crystal & space group & functional & remark & result & measured \\
\hline
cubic perovskite KMnF$_3$ & Pm$\bar{3}$m & r²SCANh & - & spin moment per Mn atom 4.22 μB & ordered moment 5 μB (perovskite, for Mn) \\
sursassite Mn$_2$Al$_3$Si$_3$O$_{11}$(OH)$_3$ & - & optB86b-vdW & - & spin moment per Mn atom 4.16 μB & - \\
intermetallic MnNi & P4/mmm & B3LYP & - & spin moment per Mn atom 3.99 μB; spin moment per Ni atom 1.06 μB & MnNi (ordered, alternate (001) Ni and Mn layers): ordered moment 4 μB (for Mn, neutron diffraction) \\
half-Heusler MnPtSn & - & RPBE & - & spin moment per Mn atom 3.88 μB & ordered moment 3.52 μB (cubic half-Heusler, for Mn, 2 K, powder neutron diffraction) \\
orthorhombic bixbyite Mn$_2$O$_3$ & - & DFT (LDA) & - & spin moment per Mn atom 3.05 μB & ordered moment 4.2 μB (for Mn, 2 K, neutron powder diffraction) \\
MnPS3 & C2/m & PBE+U & - & spin moment per Mn atom 4.48 μB & ordered moment 4.43 μB (for Mn, by neutron diffraction) \\
Mn3B4 & Immm & DFT (r2SCAN) & - & spin moment per Mn atom 2.47 μB & ordered moment 0.44 μB (orthorhombic, for Mn, 4.2 K, Mn II site) \\
α-MnAs & P63/mmc & PBE+D3 & - & spin moment per Mn atom 2.48 μB; spin moment per As atom 0.09 μB & ordered moment 3.3 μB (for Mn, at 4 K, by neutron diffraction), ordered moment 0.23 μB (NiAs type, for As, induced, antiparallel to Mn moment, neutron diffraction) \\
Na$_2$MnGe$_2$Se$_6$ & I4/mcm & revPBE+D3 & D3 may have made this false & spin moment per Mn atom 4.07 μB & - \\
helvine (Be$_3$Mn$_4$Si$_3$O$_{12}$S) & - & DFT (LDA) & - & spin moment per Mn atom 3.76 μB & - \\
YMnO3 & P63cm & DFT-PBE & - & spin moment per Mn atom 3.06 μB & ordered moment 3.5 μB (hexagonal YMnO3 type, for Mn, neutron diffraction) \\
spessartine garnet Mn$_3$Al$_2$Si$_3$O$_{12}$ & - & DFT-PBE & - & spin moment per Mn atom 4.25 μB & - \\